| Compound | Space group | Case | Theory | Remark | Highest phonon wavenumber at q = 0 (without LO–TO splitting) [cm-1] | lab value |
|---|---|---|---|---|---|---|
| Cd5SSeTe3 | R3m | on the lattice of Hg5SSeTe3 | PBEsol | without LO-TO splitting | 261 | - |
| Sc3Zr2TiCo6 | Cmmm | (001)-plane biaxial strain: +2.4% | PET-OMat-S (machine-learned potential) | without LO-TO splitting | 289 | - |
| Sc2ZrMg | Pmmm | - | PET-OMat-S (machine-learned potential) | without LO-TO splitting | 223 | - |
| Y3SiC | Pm-3m | cell parameters taken from Sc3SiC | SevenNet-l3i5 (machine-learned potential) | without LO-TO splitting | 645 | - |
| Mn4Fe2GeSi | P-4m2 | - | PET-OMat-S (machine-learned potential) | without LO-TO splitting | 351 | - |
| MgInAlO4 | Imma | - | r2SCAN | without LO-TO splitting | 670 | - |
| Nb2Cr3Mo | R-3m | -0.5% biaxial strain in the (0001) plane | PET-OMat-S (machine-learned potential) | without LO-TO splitting | 379 | - |
| HfTi2S6 | P-31m | - | vdW-DF-C09 | without LO-TO splitting | 351 | - |
| HgSe | Pmmn | - | PBEsol | without LO-TO splitting | 183 | HgSe (F-43m): highest zone-centre phonon 132 cm⁻¹ (far-infrared reflectivity) |
| Li6OTe2 | P-3m1 | - | PBEsol | without LO-TO splitting | 523 | - |
| PdNi2Al | P4/mmm | - | HSE06 | without LO-TO splitting | 291 | - |
| KYO2 | P6_3/mmc | - | PBEsol | without LO-TO splitting | 507 | - |
| YPtAs | P-6m2 | - | PBEsol | without LO-TO splitting | 229 | - |
| Fe2CoZn | P4mm | - | PET-OMat-S (machine-learned potential) | doubtful: it relaxed to a cell whose proportions differ from the given one's by over 8%; without LO-TO splitting | 267 | - |
| PbSe2 | Pa-3 | -1.2% biaxial strain in the (111) plane | r2SCAN | without LO-TO splitting | 271 | - |
| B1 InN | - | under uniaxial strain of +1% in the [111] direction | PBEsol | without LO-TO splitting | 267 | InN (F-43m): highest zone-centre phonon 457 cm⁻¹ (film, Raman scattering) |
| V2TaSn | Cmcm | - | HSE06 | without LO-TO splitting | 293 | - |
| Ba2LaTaO6 | R-3 | - | PBEsol | without LO-TO splitting | 773 | - |
| ZnN6 | C2 | - | r2SCAN | without LO-TO splitting | 2233 | - |
| wurtzite MgSe | - | - | BLYP | without LO-TO splitting | 294 | - |
| ordered Zr0.5Ti0.5Te2 | P2/m | - | LDA | without LO-TO splitting | 255 | - |
| BaPbTi2O6 | Pmm2 | - | r2SCAN | without LO-TO splitting | 688 | - |
| L12 VPd3 | - | ε_biax = +2.4% in the (111) plane, all other strains zero | SevenNet-0 (machine-learned potential) | not the ground state; without LO-TO splitting | 164 | - |
| MoCu4 | R-3m | - | r2SCAN | without LO-TO splitting | 247 | - |
| NaSe3 | Imm2 | - | r2SCAN | without LO-TO splitting | 284 | - |
| Mg2CdZnTe4 | R3m | - | PBEsol | without LO-TO splitting | 279 | - |
| PbHfSe3 | P-1 | - | HSE06 | without LO-TO splitting | 218 | - |
| Ga4PAs2Sb | R3m | - | r2SCAN | without LO-TO splitting | 360 | - |
| Ti3Co | P6_3/mmc | cell parameters taken from Ti3Ga | PBEsol | without LO-TO splitting | 301 | - |
| Li3PSSe3 | Cm | - | PET-OMat-S (machine-learned potential) | without LO-TO splitting | 490 | - |
| Si2Te | Cmcm | at 2 GPa | rVV10 | without LO-TO splitting | 484 | - |
| ZrRhPdAu | Pmmm | under uniaxial strain of +1.6% in the [010] direction | PBEsol | without LO-TO splitting | 198 | - |